Calculations on La2Yb2Sb3 [I4/mmm] with r2SCAN meta-GGA (remark: the magnetic order is undecided) yield a max. atomic moment of 0.16 μ_B, a volume magnetization μ0M of 0.01 T, a Fermi-level spin polarization magnitude of 73 % and an E(lowest non-FM order) − E(FM) of 0.0 meV per magnetic atom.

With anisotropic Eliashberg theory in PBEsol, we obtain for B2Mo2Tc [P4/mbm] a Tc (aniso. Eliashberg) of 13.6 K.

Calculations on PdSrZn [Pnma] with r2SCAN meta-GGA yield a computed bandgap energy of 0.00 eV.

With r2SCAN meta-GGA, we obtain for As2BaCoFe [I-4m2] a max. atomic moment of 2.88 μ_B, a volume magnetization μ0M of 0.00 T and a Fermi-level spin polarization magnitude of 0.0 %.

With r2SCAN+rVV10, we obtain for Pb2Sb2Te5 [P-3m1] an atomic volume of 33.4 Å3/atom.

With r2SCAN+D4, we obtain for BiBr3 [P21/c] a magnetic moment per atom of 0.00 μ_B/atom.

Calculations on CaGaSr2 [Cmcm] with r2SCAN meta-GGA yield an atomic volume of 39.4 Å3/atom.

Calculations on K3(CO3)F [R-3c] with r2SCAN meta-GGA yield a computed bandgap energy of 4.68 eV.

Calculations on Lu2NiPd [P4/mmm] with r2SCAN meta-GGA yield a magnetic moment per atom of 0.00 μ_B/atom.

Calculations on matlockite-type CaFI with r2SCAN+rVV10 yield a magnetic moment per atom of 0.00 μ_B/atom.

Calculations on F3HOSi [Pc] with r2SCAN+rVV10 yield an atomic volume of 9.2 Å3/atom.

With DFT (PBEsol), we obtain for HgNi [Pm-3m] (compare: mixture) a GGA-PBEsol atomic volume of 14.74 Å3/atom and an energy of formation ΔEf (GGA-PBEsol) of 0.118 eV per atom. When HgNi (P4/mmm) is measured, the volume is 13.98 Å³/atom (diffraction).

Calculations on antifluorite K2Te with HSE06 hybrid DFT yield a computed bandgap energy of 2.93 eV.

Calculations on LiNbO3-type ZnSnO3 [R3c] with HSE06 with spin-orbit coupling where it matters, averaged at 300 K yield an average effective mass of holes with the HSE06 hybrid functional of 3.44 m_e.

With HSE06 hybrid DFT, we obtain for CaGa2N2 [P-6m2] an atomic volume of 13.2 Å3/atom.

Calculations on AsCa4Cl5 [R-3m] with r2SCAN meta-GGA yield an atomic volume of 27.4 Å3/atom.